[PBE] LaO₆TaTi (space group Pna2₁, orthorhombic), biaxially strained by -1.5% in the (001) plane: lattice constant a = 10.93 Å, lattice constant b = 5.393 Å, c = 7.688 Å, theoretical density = 6.795 g/cm^3, mean nearest-neighbor separation = 1.973 Å, d_min(O–first shell) = 1.861 Å
[MACE-MPA-0 (machine-learned potential)] 2H-LiNbS2 (space group P63/mmc): volume = 16 Å³ per atom [expt.: volume = 15.49 Å³/atom (diffraction)]
[PET-MAD-S 1.6 (machine-learned potential)] Ba₂O₆TiZr (space group P4/mmm, tetragonal), biaxially strained by +1% in the (100) plane: minimum optical phonon frequency ω_min at the Γ point (imaginary modes negative) = -308.8 cm⁻¹
[PBE+D3(BJ)] HfS₂Se₂Zr (space group P-3m1, trigonal), under biaxial strain of +2% in the (0001) plane, other dimensions fixed: mean nearest-neighbor separation = 2.627 Å, d_min(S–first shell) = 2.568 Å, longest S bond length in the first coordination shell = 2.568 Å